First-principles data

[PBEsol] NbVO4 (space group No. 65), (001)-plane biaxial strain: +0.75% (remark: not the ground state): magnetic moment = 0.00 μ_B/atom
[PBE+U] Cr5MnO12 (space group No. 5): magnetic moment = 0.72 μ_B/atom
[MS2] TiV3O8 (space group No. 12): magnetic moment = 0.25 μ_B/atom
[LDA (VWN)] AlMoCo4 (space group No. 216): magnetic moment = 0.00 μ_B/atom
[r²SCAN] CrOBr, sheet, +3% biaxial strain in its plane: magnetic moment = 1.00 μ_B/atom
[r²SCAN] Pr2CdTiO6 (space group No. 225), lattice fixed to that of Pr2CoTiO6: magnetic moment = 0.40 μ_B/atom
[PBEsol] PdNi (space group No. 166): magnetic moment = 0.51 μ_B/atom
[PBEsol] Fe5Co2MnNi2 (space group No. 123), ε = -3% along [100], all other strain components zero: magnetic moment = 1.84 μ_B/atom
[PBEsol] GdPtBi (space group No. 131): magnetic moment = 2.38 μ_B/atom; vs lab value: GdPtBi (F-43m): saturation moment per atom 2.167 μB (single crystal, in a saturating field, 1.4 K, high-field magnetisation)
[PBE] Ti3Cr3Al2C4 (space group No. 164): magnetic moment = 0.11 μ_B/atom
[PBE+U] CuMnAlF6 (space group No. 163): magnetic moment = 0.56 μ_B/atom
[vdW-DF-cx] SrTi2HfO6 (space group No. 155): magnetic moment = 0.15 μ_B/atom
[rVV10] Mn2SbPSe6 (space group No. 146): magnetic moment = 0.80 μ_B/atom
[r2SCAN0] Pb2FeTaO6 (space group No. 225), ε_[111] = +1%, uniaxial (remark: not the ground state): magnetic moment = 0.50 μ_B/atom
[SCAN] TbAs (space group Fm-3m), -2.25% biaxial strain in the (001) plane: magnetic moment = 3.00 μ_B/atom
[revPBE] Fe6SnAs (space group No. 187), (0001)-plane biaxial strain: -3%: magnetic moment = 1.74 μ_B/atom
[r²SCAN] Zn2VSeO7 (space group No. 4): magnetic moment = 0.09 μ_B/atom
[r²SCAN] MnCoPt2O6 (space group No. 65): magnetic moment = 0.00 μ_B/atom
[PBE+U] NiZn3Ge2O8 (space group Pmc21): magnetic moment = 0.14 μ_B/atom
[r²SCAN] CaCo2Ge2 (space group I4/mmm), on the lattice of CaPd2Ge2: magnetic moment = 0.31 μ_B/atom
[PBE] YVCo3Si (space group P6/mmm): magnetic moment = 0.00 μ_B/atom
[PBEsol] HFeO2 (space group No. 31), (001)-plane biaxial strain: +0.8%: magnetic moment = 0.25 μ_B/atom
[r2SCAN+rVV10] H2FeO2, sheet, -1% biaxial strain in its plane: magnetic moment = 0.80 μ_B/atom
[WC] Mn2GaAlPb2 (space group No. 99) (remark: doubtful: the result may owe much to the strain of another method's geometry): magnetic moment = 1.00 μ_B/atom
[LDA] Sr2HfRuO6 (space group I4/m): magnetic moment = 0.19 μ_B/atom
[PBE] LiPd2FeO4 (space group No. 12), (010)-plane biaxial strain: +3%: magnetic moment = 0.29 μ_B/atom
[PBE+D3(BJ)] VWMo2S8 (space group No. 187), lattice fixed to that of TaWMo2S8: magnetic moment = 0.07 μ_B/atom
[PBE] CuNiF4 (space group No. 65) (remark: doubtful): magnetic moment = 0.17 μ_B/atom
[WC] lithium niobate-type TiFeO3, lattice fixed to that of ScFeO3: magnetic moment = 0.80 μ_B/atom
[PBE] florenskyite (TiFeP): magnetic moment = 0.00 μ_B/atom
[PBE+rVV10L] VPtS4 (space group No. 10): magnetic moment = 0.18 μ_B/atom
[PBEsol] PdFe2 (space group No. 69): magnetic moment = 1.97 μ_B/atom